Sn5GaNiY2 [Amm2], (001) surface plane, spin polarization neglected; r2SCAN; specific surface energy: 0.9 J/m^2
MoTa4S10 [Cmcm], (001) surface plane; r2SCAN+rVV10; specific surface energy: 0.2 J/m^2
wurtzite ZnO [P63mc], Au on Zn's site; r2SCAN, against HSE06's band edges; donor energy level below the bottom of the conduction band: 1.70 eV; acceptor transition level relative to the valence band maximum: 1.64 eV; energy separation between the deepest defect level and the nearest band edge: 0.88 eV
CoPd3Si8 [Pm-3m]; PBEsol; density: 5.61 g/cm^3; N(EF): 0.26 per eV per atom
Sc6GeS5 [C2/m], compare: mixture; PBEsol against the same mixture relaxed again; ΔE vs. competing-phase mixture (PBEsol): 9 meV/atom
SnZnCu2Se2S2 [Pmn2_1], (110) surface plane; r2SCAN; specific surface energy: 0.3 J/m^2
Cd2Si2As3P [C2]; G0W0 from r2SCAN; calculated Eg^G₀W₀: 1.89 eV
BeGeAsP [Cc], (221) surface plane; r2SCAN+rVV10; specific surface energy: 1.2 J/m^2
NiLaC2 [Amm2]; r2SCAN; calculated VBM–CBM gap: 0.0 eV [experiment: band gap 0 eV (a metal, no gap)]
GdSeI [Pmmn]; r2SCAN; formation energy from the elements: -1.9 eV atom⁻¹
ZnSmPO [R-3m]; derived from HSE06, and from the study of doping limits (r2SCAN, against HSE06's band edges); energy span from the hole-doping limit to the electron-doping limit: 2.18 eV
cubic TaKO3; LDA; calculated VBM–CBM gap: 2.1 eV [experiment: band gap 3.4 eV]
GaAl4Sb5 [Imm2]; HSE06; calculated VBM–CBM gap: 1.6 eV [experiment: Al0.8Ga0.2Sb (alloy, F-43m): band gap 1.49 eV (300 K, cast ingot, p-type 8.6e17 to 2.8e18 cm-3, optical)]
PtGe64 [R-3m], interstitial Co; the study of a defect (r2SCAN, against HSE06's band edges); defect formation energy for a midgap Fermi level, minimized over the allowed atomic chemical potentials: 1.85 eV; formation energy of the interstitial with the Fermi level at midgap, referenced to the pure element: 1.62 eV
GaNdTe2 [R-3m]; HSE06 (remark: 4f levels left out); calculated smallest direct gap: 1.47 eV; calculated SOC-corrected band gap: 0.34 eV
YCu4Al [Cmmm], (201) surface; r2SCAN; specific surface energy: 1.6 J/m^2